At the MACE-MPA-0 (machine-learned potential) level, monoclinic Zn3Mg2SSe4 (Cm, #8) shows a shear modulus (Hill average) of 22.22 GPa, a Young's modulus (Hill average) of 58.53 GPa, a Poisson's ratio (Hill average) of 0.317, a longitudinal speed of sound in a polycrystal of 4.525 km/s, a transverse speed of sound in a polycrystal of 2.344 km/s and an elastic Debye temperature of 269.6 K. At the LDA (VWN) level, orthorhombic Ca2RbCl5 (Immm, #71) (at 4.5 GPa) shows a calculated band gap of 4.26 eV. According to PET-OMAD-S (machine-learned potential), orthorhombic PtGe2 (Pnnm, #58) (biaxially strained by +1% in the (001) plane) has a lowest optical phonon at the zone centre (negative if imaginary) of 68.77 cm⁻¹. In experiments on N2 (Pa-3), the highest zone-centre phonon is 2328 cm⁻¹ (Raman). At the LDA level, N (P-1) (remark: doubtful: the differences between the cells may be largely numerical noise or rounding; without LO-TO splitting) shows a highest zone-center phonon frequency of 2461 cm-1. According to HSE06, tetragonal CoZr5 (P4/mmm, #123) (+1.5% [100]/[001] shear strain) has a lowest optical phonon at the zone centre (negative if imaginary) of 65.14 cm⁻¹. According to PBEsol, tetragonal ZrCdRb2O4 (I-4, #82) (same cell size and shape as K2CdZrO4) (remark: without LO-TO splitting) has a highest zone-center phonon frequency of 744 cm-1. According to HSE06, tetragonal Ru2WMg (P4/mmm, #123) has a calculated band gap of 0.00 eV. At the r2SCAN level, monoclinic Pb3MgSeSTe2 (Pm, #6) shows a density of 6.442 g/cm³, a mean distance to the nearest neighbour of 2.782 Å, a lattice constant a of 7.416 Å, a lattice constant b of 4.523 Å, a lattice constant c of 7.823 Å and a β of the conventional cell of 96.19 °. According to HSE06, AuAlTe2 (I-42d) has a mean electron effective mass of 0.09 m_e. According to MACE-MPA-0 (machine-learned potential), orthorhombic Zr3Lu (Pmm2, #25) has a formation energy of 0.02 eV/atom. According to PBEsol, orthorhombic Al3PtRu2 (Cmmm, #65) has a lowest optical phonon at the zone centre (negative if imaginary) of 111.4 cm⁻¹. At the r2SCAN level, hexagonal SnZnV4C2 (P-6m2, #187) shows a density of states within about 0.2 eV of the Fermi level of 0.661 states/eV per atom. Measurements on Cu2ZnSnS4 (I-4) find a highest zone-centre phonon of 352 cm⁻¹ (single crystal, polarised Raman scattering). According to r2SCAN, Cu2ZnSnS4 (P-42m) (remark: without LO-TO splitting) has a highest zone-center phonon frequency of 328 cm-1. According to BEEF-vdW, orthorhombic Hf2ScN3 (Immm, #71) (remark: doubtful: it includes the strain energy of another functional's geometry) has a formation energy of -1.81 eV/atom. According to PBEsol, AlB2-type YSi2 (uniaxial strain ε = +3.6% along [1-100]) has a density of states within about 0.2 eV of the Fermi level of 0.487 states/eV per atom, a mean Fermi velocity of 7.155 10⁵ m/s and a uniaxial stress, positive in tension of -1.171 GPa. According to SevenNet-0 (machine-learned potential), HfAuZn4 (P6/mmm) has a shear modulus (Hill average) of 23.00 GPa, a Young's modulus (Hill average) of 64.89 GPa, an elastic constant C11 of 176.9 GPa, an elastic constant C12 of 106.7 GPa, an elastic constant C13 of 85.02 GPa and an elastic constant C33 of 180.8 GPa. At the r2SCAN+rVV10+SOC level, monoclinic Ta2HfSc3P6 (C2/m, #12) shows a density of states within about 0.4 eV of the Fermi level of 0.355 states/eV per atom. According to r2SCAN, monoclinic Mo2V (C2/m, #12) has a volume of 14.8 Å³/atom. According to PET-MAD-S 1.6 (machine-learned potential), tetragonal InCuAg (I4mm, #107) (biaxially strained by -1.5% in the (100) plane) has a volume of 16.8 Å³/atom. At the MEAM (force field) level, tetragonal NiFe2Mn2 (I4mm, #107) shows a shear modulus (Hill average) of 47.64 GPa, a Young's modulus (Hill average) of 129.8 GPa, an elastic constant C11 of 252.2 GPa, an elastic constant C12 of 84.85 GPa, an elastic constant C13 of 134.8 GPa and an elastic constant C33 of 200.6 GPa. According to r2SCAN, hexagonal Al2PtSc6 (P-62m, #189) has a lowest optical phonon at the zone centre (negative if imaginary) of 80.82 cm⁻¹. According to r2SCAN, orthorhombic InGa3AsBi3 (Amm2, #38) (remark: doubtful) has a lowest optical phonon at the zone centre (negative if imaginary) of 30.75 cm⁻¹. At the HSE06 level, trigonal WZrBaO6 (P312, #149) shows a mean electron effective mass of 2.08 m_e. In the lab, TiSeTe (CdI2 type, P-3m1) shows a density of 5.79 g/cm³ (X-ray diffraction). At the r2SCAN level, TiSeTe (F-43m) shows a density of 5.447 g/cm³, a mean distance to the nearest neighbour of 2.635 Å, a lattice constant a of 10.75 Å and a mean distance from the Ti site to its 6 nearest neighbours of 2.673 Å.